{"formula": "In2Al2PSb3", "sg": "R3m, no. 160", "xc": "MACE-MPA-0 (machine-learned potential)", "remark": "without LO-TO splitting", "top optical phonon [cm-1]": 376}
{"formula": "Mg3N2", "sg": "R-3c", "case": "at 4 GPa", "xc": "MS2", "theoretical band gap [eV]": 1.64, "lab value": "Mg3N2 (anti-bixbyite, Ia-3) at ambient pressure: band gap = 2.8 eV"}
{"formula": "AlBN2", "sg": "Pm, no. 6", "case": "under an applied pressure of 10 GPa", "xc": "r2SCAN+rVV10", "lowest optical phonon at the zone centre (negative if imaginary) [cm⁻¹]": 445.8, "mean lattice thermal conductivity at 300 K [W/(m K)]": 155.5, "lattice thermal conductivity across the c axis at 300 K [W/(m K)]": 165.3, "mean lattice thermal conductivity at 300 K with a single isotope of each element [W/(m K)]": 160.0}
{"formula": "WMo2S4Te2", "sg": "Cm, no. 8", "case": "uniaxial [010] strain of +2%, laterally clamped", "xc": "r2SCAN+D3(BJ)", "remark": "without LO-TO splitting", "top optical phonon [cm-1]": 425}
{"formula": "magnesium copper oxide Mg3CuO4", "sg": "Pm-3m, no. 221", "xc": "SevenNet-l3i5 (machine-learned potential)", "volume [Å³/atom]": 9.6}
{"formula": "Zn3Sn intermetallic", "sg": "R-3m, no. 166", "xc": "HSE06 hybrid DFT", "remark": "doubtful: it includes the strain energy of another functional's geometry", "energy of formation [eV/atom]": 0.17}
{"formula": "Cs2Rb6TeSe3", "sg": "Fmm2, no. 42", "xc": "N12", "volume [Å³/atom]": 47.2}
{"formula": "tungsten molybdenum selenide W3MoSe8", "sg": "P-6m2, no. 187", "case": "(0001) plane strained biaxially by -1.2%", "xc": "GFN1-xTB (tight binding)", "remark": "doubtful: it relaxed to a cell whose proportions differ from the given one's by over 8%", "energy relative to the unstrained cell [meV/atom]": 3.304, "mean in-plane stress, positive in tension [GPa]": -2.365}
{"formula": "H4SnN2F2", "sg": "C2/m, no. 12", "xc": "DFT-LDA", "energy of formation [eV/atom]": -1.37}
{"formula": "tungsten niobium carbide WNb5C6", "sg": "P-6m2, no. 187", "xc": "DFT (PBEsol)", "energy of formation [eV/atom]": -0.21}
{"formula": "CuHg2GaTe3S", "sg": "Cm", "xc": "DFT (PBEsol)", "energy of formation [eV/atom]": -0.21}
{"formula": "calcium zinc vanadium oxide CaZn3V2O8", "sg": "R-3m, no. 166", "xc": "SOGGA", "net moment [μB/atom]": 0.14}
{"formula": "Li4CuPBrCl", "sg": "Imm2, no. 44", "xc": "r2SCAN meta-GGA", "hole mass (harmonic mean over directions) [m_e]": 0.848}
{"formula": "scandium cobalt boride ScCo3B2", "sg": "P6/mmm, no. 191", "case": "+1% [11-20] uniaxial strain", "xc": "DFT-LDA", "volume [Å³/atom]": 9.7, "lab value": "unstrained ScCo3B2 (P6/mmm): volume = 10.23 Å³/atom (diffraction)"}
{"formula": "NSe2O", "sg": "P-1, no. 2", "case": "under an applied pressure of 0.5 GPa", "xc": "HSE06+D3(BJ)", "remark": "without LO-TO splitting", "top optical phonon [cm-1]": 903}
{"formula": "NiAu3 intermetallic", "sg": "P63/mmc, no. 194", "xc": "DFT (PBEsol)", "resistivity from phonons at 300 K (in the basal plane) [μΩ cm]": 4.459, "resistivity from phonons at 300 K (along c) [μΩ cm]": 5.079, "electron-phonon coupling constant λ": 0.132, "electrons' mean free path at 300 K [nm]": 21.23}